Simulation summary

- ScRh<sub>6</sub>C<sub>2</sub>Se<sub>2</sub> (Pm, monoclinic), +3% (010) biaxial strain: DFT-PBEsol volume per atom 14.3 A^3/atom
- TiVN<sub>2</sub> (Pmm2, orthorhombic): SevenNet-l3i5 (machine-learned potential) volume per atom 9.2 A^3/atom
- TiTaSi<sub>4</sub> (P2<sub>1</sub>/m, monoclinic), P21/m atomic arrangement with 67% mixed pairs: PET-OMat-S (machine-learned potential) volume per atom 14.7 A^3/atom
- WZ aluminum arsenide: DFT-PBEsol volume per atom 22.9 A^3/atom [expt.: AlAs (F-43m): volume 22.67 Å³/atom (diffraction)]
- AlAgO<sub>3</sub> (Pm-3m, cubic): MACE-MPA-0 (machine-learned potential) volume per atom 12.9 A^3/atom
- Nb<sub>4</sub>CN<sub>3</sub> (P-3m1, trigonal), +1.5% strain applied along the [0001] axis: DFT-PBEsol volume per atom 10.8 A^3/atom
- SiGe<sub>7</sub> (Pmm2, orthorhombic): GFN1-xTB (tight binding) volume per atom 24.0 A^3/atom
- Cu<sub>2</sub>ClI (Pmc2<sub>1</sub>, orthorhombic): SevenNet-l3i5 (machine-learned potential) volume per atom 23.8 A^3/atom
- copper diselenite (CuSe<sub>2</sub>O<sub>5</sub>) (C2/c, monoclinic), +0.75% (010) biaxial strain: SevenNet-0+D3(BJ) (machine-learned potential) (remark: not the ground state) volume per atom 13.6 A^3/atom [expt.: unstrained CuSe2O5 (C2/c): volume 13.97 Å³/atom (292 K, diffraction)]
- orthorhombic TiNiSi (Pnma), +2% biaxial strain in the (001) plane: CHGNet 0.3.0 (machine-learned potential) volume per atom 13.4 A^3/atom [expt.: unstrained TiNiSi (Pnma): volume 13.19 Å³/atom (diffraction)]
- PbZnSSe (P4/mmm), at 2 GPa: DFT-PBE volume per atom 22.8 A^3/atom
- Fe<sub>3</sub>Pt<sub>2</sub>Co<sub>3</sub> (P-4m2, tetragonal), -1% (001) biaxial strain: DFT-PBE volume per atom 12.5 A^3/atom
- LiMg2Ag (Fm-3m): MACE-MPA-0 (machine-learned potential) volume per atom 18.6 A^3/atom
- Ru<sub>5</sub>NiGe<sub>3</sub>Si<sub>3</sub> (Imm2, orthorhombic): DFT-PBEsol volume per atom 12.8 A^3/atom
- Ta5WN6 (R3), at 6 GPa: DFT-PBEsol volume per atom 12.3 A^3/atom
- WMoS3Te (P21/m): r2SCAN+rVV10 volume per atom 20.2 A^3/atom